Simulation summary

We ran DFT (r2SCAN) on Cu3Ge (copper germanide) (space group I4/mmm) and found that its phonon contribution to the basal-plane electrical resistivity at 300 K is 6.685 μΩ·cm, its phonon-induced electrical resistivity in the c direction at 300 K is 9.204 μΩ·cm, its electron-phonon coupling constant λ is 0.319 and its electron mean free path at 300 K is 13.24 nm. When Ni6GaAs (space group P4/mmm) is calculated with DFT (PBEsol) (remark: doubtful), the phonon contribution to the basal-plane electrical resistivity at 300 K is 41.75 μΩ·cm, the phonon-induced electrical resistivity in the c direction at 300 K is 42.97 μΩ·cm, the electron-phonon coupling constant λ is 0.127 and the electron mean free path at 300 K is 7.137 nm. When Sc2MgSi2 (space group P4/mbm) (on the lattice of Sc2AlSi2) is calculated with DFT (PBEsol), the phonon contribution to the basal-plane electrical resistivity at 300 K is 28.16 μΩ·cm, the phonon-induced electrical resistivity in the c direction at 300 K is 24.56 μΩ·cm, the electron-phonon coupling constant λ is 0.222 and the electron mean free path at 300 K is 9.327 nm. We ran DFT (PBEsol) on PtPd (space group P-6m2) and found that its phonon contribution to the basal-plane electrical resistivity at 300 K is 14.40 μΩ·cm, its phonon-induced electrical resistivity in the c direction at 300 K is 29.76 μΩ·cm, its electron-phonon coupling constant λ is 0.633 and its electron mean free path at 300 K is 3.635 nm. When W5Nb3 (space group P-4m2) (on the lattice of W5Mo3) is calculated with DFT (r2SCAN), the phonon contribution to the basal-plane electrical resistivity at 300 K is 41.92 μΩ·cm, the phonon-induced electrical resistivity in the c direction at 300 K is 39.10 μΩ·cm, the electron-phonon coupling constant λ is 0.700 and the electron mean free path at 300 K is 3.405 nm. When Hf2MoAg (space group P4/mmm) is calculated with DFT (r2SCAN), the phonon contribution to the basal-plane electrical resistivity at 300 K is 23.97 μΩ·cm, the phonon-induced electrical resistivity in the c direction at 300 K is 18.08 μΩ·cm, the electron-phonon coupling constant λ is 0.451 and the electron mean free path at 300 K is 5.578 nm. We ran DFT (r2SCAN) on Sc2TeSe (space group P-6m2) (+4.5% uniaxial strain along [0001], other dimensions held) and found that its phonon contribution to the basal-plane electrical resistivity at 300 K is 70.16 μΩ·cm, its phonon-induced electrical resistivity in the c direction at 300 K is 57.00 μΩ·cm, its electron-phonon coupling constant λ is 0.384 and its electron mean free path at 300 K is 3.591 nm. We ran DFT (r2SCAN) on Ti4Al3 (space group I4/mmm) and found that its phonon contribution to the basal-plane electrical resistivity at 300 K is 70.48 μΩ·cm, its phonon-induced electrical resistivity in the c direction at 300 K is 90.39 μΩ·cm, its electron-phonon coupling constant λ is 0.939 and its electron mean free path at 300 K is 1.959 nm. We ran DFT (r2SCAN) on TaMoCN (space group P-3m1) and found that its phonon contribution to the basal-plane electrical resistivity at 300 K is 34.85 μΩ·cm, its phonon-induced electrical resistivity in the c direction at 300 K is 38.21 μΩ·cm, its electron-phonon coupling constant λ is 0.314 and its electron mean free path at 300 K is 8.307 nm. We ran DFT (r2SCAN) on Y2InN (space group R-3m) and found that its phonon contribution to the basal-plane electrical resistivity at 300 K is 30.64 μΩ·cm, its phonon-induced electrical resistivity in the c direction at 300 K is 72.48 μΩ·cm, its electron-phonon coupling constant λ is 0.508 and its electron mean free path at 300 K is 4.320 nm. When Ba2SrIn2 (space group P-3m1) is calculated with DFT (r2SCAN) (remark: doubtful), the phonon contribution to the basal-plane electrical resistivity at 300 K is 103.9 μΩ·cm, the phonon-induced electrical resistivity in the c direction at 300 K is 132.1 μΩ·cm, the electron-phonon coupling constant λ is 0.324 and the electron mean free path at 300 K is 5.234 nm. We ran DFT (PBEsol) on TiP-type ZrAs (space group P63/mmc) and found that its phonon contribution to the basal-plane electrical resistivity at 300 K is 27.64 μΩ·cm, its phonon-induced electrical resistivity in the c direction at 300 K is 40.42 μΩ·cm, its electron-phonon coupling constant λ is 0.216 and its electron mean free path at 300 K is 9.712 nm. Measurements on it find a resistivity of 393 μΩ cm (powder, 300 K, four-lead). We ran DFT (r2SCAN) on TiAgSn (space group P63/mmc) and found that its phonon contribution to the basal-plane electrical resistivity at 300 K is 154.7 μΩ·cm, its phonon-induced electrical resistivity in the c direction at 300 K is 34.91 μΩ·cm, its electron-phonon coupling constant λ is 0.386 and its electron mean free path at 300 K is 3.993 nm. When AuAg5 (space group P4/mmm) is calculated with DFT (r2SCAN), the phonon contribution to the basal-plane electrical resistivity at 300 K is 2.113 μΩ·cm, the phonon-induced electrical resistivity in the c direction at 300 K is 2.645 μΩ·cm, the electron-phonon coupling constant λ is 0.159 and the electron mean free path at 300 K is 40.86 nm. We ran DFT (PBEsol) on Ag2Al (space group P-62m) and found that its phonon contribution to the basal-plane electrical resistivity at 300 K is 5.557 μΩ·cm, its phonon-induced electrical resistivity in the c direction at 300 K is 10.03 μΩ·cm, its electron-phonon coupling constant λ is 0.256 and its electron mean free path at 300 K is 20.47 nm. As measured, Ag2Al (P63/mmc) has a resistivity of 29.7 μΩ cm (298 K). We ran DFT (r2SCAN) on NbMo5 (space group P4/mmm) and found that its phonon contribution to the basal-plane electrical resistivity at 300 K is 5.256 μΩ·cm, its phonon-induced electrical resistivity in the c direction at 300 K is 5.884 μΩ·cm, its electron-phonon coupling constant λ is 0.324 and its electron mean free path at 300 K is 15.13 nm.